According to SevenNet-0 (machine-learned potential), RuMnPtNi [Pmmm] has a lowest zone-center optical phonon frequency (negative if imaginary) of 63.12 cm-1.
According to PET-MAD-S 1.6+D3(BJ) (machine-learned potential), Mo2SeTe3 [P3m1] (uniaxial strain ∥ [11-20]: +2%, transverse dimensions constant) has a ΔE vs. the undeformed cell of 4.177 meV per atom and a tension-positive uniaxial stress of 2.713 GPa.
According to GGA-PBEsol, cubic barium tin oxide [Pm-3m] (relaxed from Pm-3m) has a volume of 14.1 A^3/atom. As measured, it has a volume of 13.87 Å³/atom (diffraction).
At the PET-OMat-S (machine-learned potential) level, Ag3YB [Pm-3m] shows a longitudinal wave speed c_L in a polycrystal of 4.217 km s⁻¹, a transverse elastic wave velocity in the polycrystal of 1.995 km s⁻¹ and a Debye temperature from elastic constants of 255.0 K.
According to PET-OMat-S (machine-learned potential), ZnMgO2 [P-4m2] ([110], [001] shear strain component = +5.4%) has a lowest zone-center optical phonon frequency (negative if imaginary) of 109.5 cm-1.
According to rSCAN, SnGe2SiO8 [Imm2] (at 4 gigapascals) has a conduction-band effective mass of 0.29 m0.
At the MACE-MPA-0 (machine-learned potential) level, a sheet of HfZrS4 (+2.4% uniaxial strain along a shortest lattice vector) shows a ΔE vs. the undeformed cell of 4.810 meV per atom and a 2D uniaxial stress σ (positive in tension) of 1.602 N/m.
At the GGA-PBE level, GaFe2N3 [Imm2] (+2.4% (100) biaxial strain, out-of-plane dimension fixed) shows a density of electronic states g(E) within roughly 0.2 eV on either side of the Fermi level of 0.630 states/eV per atom, a ΔE vs. the undeformed cell of 16.33 meV per atom and a ⟨σ_∥⟩ (tension positive) of 10.08 GPa.
According to MACE-MPA-0 (machine-learned potential), SiGe [P3m1] has a volume of 21.8 A^3/atom.
According to LDA, Cu2ThH2 [P6/mmm] has an E_form of -0.37 eV/atom.
According to GGA-PBE, rhombohedral double perovskite TaBiBa2O6 (+2% [1-100] uniaxial strain) (remark: doubtful: the cells may differ in a second way, such as a distortion that only some of them made, so their differences needn't come from the stated change) has a conduction-band effective mass of 0.48 m0.
According to rVV10, SnHfSr2O6 [P4/mmm] has a volume of 14.2 A^3/atom.
At the r²SCAN level, TiSn3S4Se4 [C2/m] (+3% biaxial strain in the (010) plane, other dimensions held) shows a ΔE vs. the undeformed cell of 12.47 meV per atom and a ⟨σ_∥⟩ (tension positive) of 2.637 GPa.
At the PBE+D3(BJ) level, TiSnS2Se2 [P2/m] (-3% biaxial strain in the (100) plane) shows a volume of 21.4 A^3/atom.
At the SevenNet-0+D3(BJ) (machine-learned potential) level, GaIn6PAs6 [Imm2] shows a K_0 of 53 GPa.
At the GGA-PBEsol level, Ni3Cs2P2I2 [Fmm2] (at 0.5 gigapascals) shows a calculated minimum vertical band gap of 1.327 eV.
According to AM05, Ti2LuLaO6 [I-42m] (lattice fixed to that of LaLuAl2O6) has a density of electronic states g(E) within roughly 0.2 eV on either side of the Fermi level of 0.489 states/eV per atom.
At the MEAM (force field) level, NiCoFe4 [Pm] ([100], [010] shear strain component = +6.75%) shows a ΔE vs. the undeformed cell of 9.668 meV per atom and a shear stress component of 3.899 GPa.
At the GGA-PBEsol level, In2AlAs2Sb [P3m1] (remark: without LO-TO splitting) shows a highest optical phonon frequency at Γ of 337 cm-1.
According to PET-OMat-S (machine-learned potential), Ga4InP2Sb3 [R3m] has an elastic stiffness c44 of 26.19 GPa.
According to LDA, Zn3PSb [Pmm2] (under biaxial strain of -2.4% in the (001) plane) (remark: doubtful) has a density of electronic states g(E) within roughly 0.2 eV on either side of the Fermi level of 0.184 states/eV per atom and a ΔE vs. the undeformed cell of 7.965 meV per atom.
At the GGA-PBEsol level, cubic BaTiO3 [Pm-3m] (+1% uniaxial strain along [110], other dimensions held) (remark: without LO-TO splitting) shows a highest optical phonon frequency at Γ of 463 cm-1. Experimentally, unstrained BaTiO3 (P4mm) has a highest zone-centre phonon of 519 cm⁻¹ (polycrystal, Raman).
According to GGA-PBE, Ga2PbCeO6 [R32] (-1.5% [0001] uniaxial strain) has a strain averaged over the two transverse directions of 0.321 %.
At the GGA-PBE level, GeSi5C5Sn [P3m1] shows a cell length a of 3.251 Å, a c-axis lattice parameter of 16.77 Å, a calculated density of 4.239 g/cm3, an average nearest-neighbour interatomic distance of 1.953 Å, a shortest Ge–neighbor distance in the first coordination shell of 2.312 Å and a longest Ge–X distance (X = first-shell neighbor) of 2.420 Å.
At the LDA level, BiSbSe3 [R3m] (+1% biaxial strain in the (0001) plane) shows a lowest zone-center optical phonon frequency (negative if imaginary) of 52.59 cm-1.
At the GGA-PBEsol level, ZnCoAsBr [R3m] shows an E_form of -0.10 eV/atom.
At the rigid-ion Morse (force field) level, MgZnGe2O6 [R3] (remark: without LO-TO splitting) shows a highest optical phonon frequency at Γ of 865 cm-1.
According to r²SCAN, Pb2Se2VO8Cl [P2_1] has a cell length a of 8.388 Å, a lattice constant b of 5.298 Å, a c-axis lattice parameter of 10.73 Å, a calculated density of 5.907 g/cm3, an average nearest-neighbour interatomic distance of 1.905 Å and a β (conventional cell) of 112.0 degrees. Measurements on it find a = 8.333, b = 5.317, c = 10.71 Å (single crystal, 293 K, single-crystal X-ray diffraction, on the paper's own axes). Measurements on Pb2Se2VO8Cl (monoclinic) find a density of 5.926 g/cm³ (calculated from X-ray cell).
According to GGA-PBE, AlSc2N3 [Immm] has a direction-averaged hole mass m_h (harmonic mean) of 0.391 m0.
According to r²SCAN, InGa2AlO6 [R3] (+3% uniaxial strain along [0001], other dimensions held) has a direction-averaged hole mass m_h (harmonic mean) of 1.579 m0.
According to PET-MAD-S 1.6 (machine-learned potential), LaAu2Si2 [I4/mmm] (-1.5% biaxial strain in the (001) plane) has a volume of 19.2 A^3/atom. As measured, unstrained LaAu2Si2 (I4/mmm) has a volume of 19.15 Å³/atom (diffraction).
At the r²SCAN level, Al3P2As [P-3m1] shows an E_form of -0.34 eV/atom.